First-principles data

| crystal | symmetry | case | functional | remark | calculated energy gap [eV] | measured |
|---|---|---|---|---|---|---|
| ZrTiGe2O8 | I-4 | -1.2% biaxial strain in the (001) plane | optB86b-vdW | - | 2.8 | - |
| HgCd3Se2Te2 | R3m | -2% biaxial strain in the (10-10) plane | PBEsol+D3 | - | 0.0 | - |
| MgCePt2P2 | P-3m1 | - | N12 | doubtful: it relaxed to a cell whose proportions differ from the given one's by over 8% | 0.0 | - |
| CoPt2Ni8 | C2/m | - | vdW-DF-cx | - | 0.0 | - |
| Ta5Ru | Cmmm | +4.5% shear strain between [010] and [100] | HSE06 | - | 0.0 | - |
| cubic Ag2MoO4 | - | - | HSE06 | - | 3.7 | optical gap = 3.38 eV (the highest of five samples, the lowest being 3.30 eV, at an unstated temperature, by diffuse reflectance, on a powder) |
| PbSnO3 | P4/mbm | - | r2SCAN | - | 2.3 | PbSnO3 (Fd-3m): band gap = 2.8 eV (powder, UV-vis diffuse reflectance) |
| NaH | P6_3/mmc | - | HSE06 | - | 4.3 | - |